DFT results

WC-type molybdenum monophosphide, +2.4% shear strain between [11-20] and [0001]; optB88-vdW (remark: without LO-TO splitting); highest phonon wavenumber at q = 0 (without LO–TO splitting): 407 cm-1; vs lab value: unstrained MoP (P-6m2): highest zone-centre phonon = 409 cm⁻¹ (single crystal, Raman at room temperature)
ordered AlSb0.6As0.4 [Cm, #8], +2.25% biaxial strain in the (001) plane, other dimensions held; HSE (remark: without LO-TO splitting); highest phonon wavenumber at q = 0 (without LO–TO splitting): 335 cm-1